Computed values

compound & space group & system & functional & remark & result & experiment \\
\hline
alpha-germanium telluride & - & - & GGA-PBEsol & - & a-axis length 4.165 Å; c-axis length 10.45 Å; density 6.355 g/cm^3; average nearest-neighbor distance 2.838 Å & a = 4.164, c = 10.69 Å (rhombohedral, 298 K, hexagonal axes), density = 6.2 g/cm³ (rhombohedral, low-temperature, experimental density) \\
tetragonal GaAlN$_2$ & P4/mmm & under uniaxial strain of +1.5% in the [110] direction, other dimensions fixed & PBE0@PBE & - & calculated E$_g$ (direct) 3.876 eV & - \\
rhombohedral ZnSiN$_2$ (zinc silicon nitride) & R3m & under biaxial strain of -4.5% in the (0001) plane, other dimensions fixed & GGA-PBEsol & - & calculated VBM–CBM gap 0.71 eV & - \\
tetragonal BeHgS$_2$ & P$\bar{4}$m2 & - & GLLB-SC & - & directionally averaged hole effective mass (harmonic mean) 0.390 m0 & - \\
c-boron nitride & - & under biaxial strain of +2% in the (111) plane & GGA-PBEsol & - & mean atomic volume 6.1 A^3/atom & unstrained BN (F-43m): volume = 5.91 Å³/atom (diffraction) \\
cubic VFeSb & - & - & WC & - & enthalpy of formation -0.27 eV/atom & - \\
trigonal AuPd$_2$CuSn$_2$ & P$\bar{3}$m1 & - & PET-MAD-S 1.6 (machine-learned potential) & without LO-TO splitting & maximum zone-center phonon frequency (no LO-TO splitting) 165 cm⁻¹ & - \\
tetragonal TiTaGe$_2$ & P4mm & constrained to the TiMoGe$_2$ lattice & GGA-PBE & - & density of states within about 0.2 eV of the Fermi energy 0.553 states/eV per atom; average Fermi velocity 5.483 10⁵ m/s & - \\
body-centered cubic molybdenum & - & under biaxial strain of -0.8% in the (001) plane & GGA-PBEsol & - & density 10.51 g/cm^3; average nearest-neighbor distance 2.700 Å; minimum distance from Mo to its nearest neighbors 2.700 Å; longest Mo–X distance (X = first-shell neighbor) 2.700 Å; strain component in the direction normal to (001) 0.518 % & unstrained Mo (bc cubic, Im-3m): density = 10.2 g/cm³ (293 K) \\
zinc-blende CdTe & F-43m & +2% biaxial strain in the (001) plane & GGA-PBEsol & without LO-TO splitting & maximum zone-center phonon frequency (no LO-TO splitting) 139 cm⁻¹ & unstrained CdTe (F-43m): highest zone-centre phonon = 141 cm⁻¹ (Raman scattering) \\
tetragonal TiWRuAg & P4mm & - & DFT-LDA & doubtful: it includes the strain energy of another functional's geometry & enthalpy of formation 0.05 eV/atom & - \\
Ta2Si & P-3m1 & - & GGA-PBE & - & density of states within about 0.2 eV of the Fermi energy 0.411 states/eV per atom; average Fermi velocity 4.598 10⁵ m/s & - \\
bct indium & - & - & r2SCAN meta-GGA & - & density of states within about 0.2 eV of the Fermi energy 0.423 states/eV per atom; average Fermi velocity 15.75 10⁵ m/s & - \\
tetragonal Sb$_2$AlP$_3$ & I$\bar{4}$m2 & - & DFT-LDA & doubtful: it includes the strain energy of another functional's geometry & enthalpy of formation 0.14 eV/atom & - \\
hcp Re & P63/mmc & +1.2% biaxial strain in the (0001) plane & r2SCAN meta-GGA & - & mean atomic volume 14.9 A^3/atom & unstrained Re (P63/mmc): volume = 14.71 Å³/atom (diffraction) \\
B2 RuGa & Pm-3m & -1% biaxial strain in the (110) plane & DFT-LDA & - & density of states within about 0.2 eV of the Fermi energy 0.854 states/eV per atom; average Fermi velocity 4.963 10⁵ m/s; free-carrier plasma energy averaged over all directions 7.766 eV; (ρλ)_avg over directions 5.554 10⁻¹⁶ Ω m²; strain-induced change in total energy 3.695 meV/atom; mean in-plane normal stress in the tension-positive convention -4.545 GPa & - \\
LaAlSi & P-6m2 & - & GGA-PBEsol & - & density 4.823 g/cm^3; average nearest-neighbor distance 2.716 Å; a-axis length 4.236 Å; c-axis length 4.297 Å; mean distance between the lanthanum site and the 12 closest atoms 3.255 Å & - \\
B19 TiPt & Pmma & - & GGA-PBEsol & - & mean atomic volume 15.1 A^3/atom & TiPt (Pm-3m): volume = 16.26 Å³/atom (diffraction) \\
D022 TiAl3 & I4/mmm & at 6 GPa & rVV10 & without LO-TO splitting & maximum zone-center phonon frequency (no LO-TO splitting) 377 cm⁻¹ & - \\
trigonal PdPtSn$_2$ & P$\bar{3}$m1 & - & PET-OMat-S (machine-learned potential) & - & compression modulus 108 GPa & - \\
tetragonal In$_2$AlSbAs$_2$ & I$\bar{4}$m2 & - & GGA-PBEsol & - & compression modulus 55 GPa & - \\
hexagonal Nb$_2$AsP & P$\bar{6}$m2 & - & r2SCAN meta-GGA & - & mean atomic volume 16.8 A^3/atom & - \\
fluorite-type lutetium dihydride & - & P = 4 GPa & DFT-LDA & - & mean atomic volume 9.6 A^3/atom & LuH2 (Fm-3m) at ambient pressure: volume = 10.62 Å³/atom (diffraction) \\
rhombohedral AgInSn & R3m & - & r2SCAN meta-GGA & - & enthalpy of formation 0.13 eV/atom & - \\